* CdSnO3 (R32): DFT-PBEsol (remark: without LO-TO splitting) highest phonon wavenumber at q = 0 (without LO–TO splitting) 612 cm⁻¹
* ordered Ta0.5Nb0.5C (P4/mmm, No. 123): RPBE (remark: without LO-TO splitting) highest phonon wavenumber at q = 0 (without LO–TO splitting) 589 cm⁻¹
* ordered Ga0.5Al0.5P0.5Sb0.5 (Pmm2, No. 25), -2% (010) biaxial strain: DFT-PBEsol (remark: without LO-TO splitting) highest phonon wavenumber at q = 0 (without LO–TO splitting) 404 cm⁻¹
* Zr2AgC (P63/mmc): PET-OMat-S (machine-learned potential) (remark: without LO-TO splitting) highest phonon wavenumber at q = 0 (without LO–TO splitting) 535 cm⁻¹
* SrCdF4 (P4/mmm, No. 123): DFT-PBEsol (remark: without LO-TO splitting) highest phonon wavenumber at q = 0 (without LO–TO splitting) 380 cm⁻¹
* t-tellurium, +1.5% (0001) biaxial strain: DFT (LDA) (remark: without LO-TO splitting) highest phonon wavenumber at q = 0 (without LO–TO splitting) 126 cm⁻¹; vs expt.: unstrained Te (crystalline tellurium (helical chains), P3121): highest zone-centre phonon = 144 cm⁻¹ (Raman spectroscopy)
* AgLi2Sb (Fm-3m, No. 225): PBE+D4 (remark: without LO-TO splitting) highest phonon wavenumber at q = 0 (without LO–TO splitting) 324 cm⁻¹
* bunsenite (nickel oxide), under 15 GPa pressure: DFT-PBE (remark: doubtful; without LO-TO splitting) highest phonon wavenumber at q = 0 (without LO–TO splitting) 401 cm⁻¹; vs expt.: NiO (Fm-3m): highest zone-centre phonon = 399 cm⁻¹ (at room temperature, by infrared reflectivity, on a single crystal)
* wurtzite magnesium oxide (P6_3mc, No. 186): SevenNet-l3i5 (machine-learned potential) (remark: without LO-TO splitting) highest phonon wavenumber at q = 0 (without LO–TO splitting) 510 cm⁻¹; vs expt.: MgO (rocksalt, Fm-3m): highest zone-centre phonon = 396 cm⁻¹ (single crystal, 300 K, infrared spectroscopic ellipsometry)
* Ti2N2O (I4/mmm, No. 139): DFT (r2SCAN) (remark: without LO-TO splitting) highest phonon wavenumber at q = 0 (without LO–TO splitting) 793 cm⁻¹
* Ga2AlNP2 (Imm2, No. 44), under 10 GPa pressure: DFT-PBE (remark: without LO-TO splitting) highest phonon wavenumber at q = 0 (without LO–TO splitting) 599 cm⁻¹
* CsCl-type lithium auride (Pm-3m, No. 221): PBE+D3(BJ) (remark: without LO-TO splitting) highest phonon wavenumber at q = 0 (without LO–TO splitting) 367 cm⁻¹
* ordered PbTe0.25Se0.75 (Pm-3m, No. 221), -3.6% [111] uniaxial strain: DFT-PBEsol (remark: without LO-TO splitting) highest phonon wavenumber at q = 0 (without LO–TO splitting) 111 cm⁻¹
* Cr3TaCN3 (P3m1, No. 156), +1.6% [0001] uniaxial strain: DFT-PBEsol (remark: without LO-TO splitting) highest phonon wavenumber at q = 0 (without LO–TO splitting) 735 cm⁻¹
* B5NP4 (Cm, No. 8): PET-OMat-S (machine-learned potential) (remark: without LO-TO splitting) highest phonon wavenumber at q = 0 (without LO–TO splitting) 892 cm⁻¹
* Mg3ZnO4 (Cmmm): DFT-PBEsol (remark: without LO-TO splitting) highest phonon wavenumber at q = 0 (without LO–TO splitting) 557 cm⁻¹